| Crystal | Symmetry | System | Theory | Result | expt. |
|---|---|---|---|---|---|
| La3Tl3Se2STe3 | Cm | - | HSE06 | calculated minimum direct band gap 2.348 eV | - |
| CdZn5Se6 | P3m1 | - | GGA-PBEsol | calculated minimum direct band gap 0.864 eV | CdZn5Se6 (alloy, F-43m): band gap = 2.43 eV (295 K, free-exciton photoluminescence) |
| AlSiTe | R-3m | +4.5% [1-100]/[0001] shear strain | r2SCAN+rVV10 | calculated minimum direct band gap 1.534 eV | - |
| SnSSe | I4_1md | under uniaxial strain of +0.5% in the [110] direction | r²SCAN | calculated minimum direct band gap 1.048 eV | - |
| Cs2SnSe3 | Cmcm | - | DD-r2SCANH | calculated minimum direct band gap 2.202 eV | - |
| BaMoO4 | I4_1/a | constrained to the PbMoO4 lattice | HSE06 | calculated minimum direct band gap 5.596 eV | unstrained BaMoO4 (scheelite, I41/a): optical gap = 4.3 eV (powder, solid-state synthesis at 900 C, crystallite size 154 nm, UV-Vis absorption) |
| Sr3Al2As3P | C2 | under uniaxial strain of -1.2% in the [100] direction | HSE06 | calculated minimum direct band gap 1.901 eV; energy difference ΔE with respect to the unstrained lattice 0.946 meV per atom; σ (uniaxial, tension positive) -0.954 GPa | - |
| SnO | P213 | - | HSE06 | calculated minimum direct band gap 2.918 eV | SnO (P4/nmm): smallest direct gap = 2.27 eV |
| rutile GeO2 | - | - | GGA-PBEsol | calculated minimum direct band gap 1.566 eV | optical gap = 5.35 eV (rutile, direct-allowed transition) |
| MgSbSe2I | C2/m | under uniaxial strain of +0.8% in the [100] direction | LMBJ | calculated minimum direct band gap 1.716 eV | - |
| RhAsS | P2_13 | - | DD-RSH-CAM | calculated minimum direct band gap 2.282 eV | - |
| NaLiMgSe2 | I-4m2 | - | GW (G0W0 from HSE06) | calculated minimum direct band gap 3.943 eV | - |
| PbCdBr2I2 | C2/m | - | HSE06+D3 | calculated minimum direct band gap 3.744 eV | - |
| CsTlIn2I4 | P2/m | -0.5% uniaxial strain along [010] | LDA | calculated minimum direct band gap 1.980 eV | - |
| Zn2Si2PAs3 | C2 | biaxially strained by +1% in the (001) plane | LDA | calculated minimum direct band gap 1.001 eV | - |
| MgTe | Fm-3m | biaxially strained by +0.5% in the (001) plane | r2SCANh | calculated minimum direct band gap 3.272 eV | unstrained MgTe (F-43m): band gap = 3.5 eV (quoted in the Experimental column of Table 1) |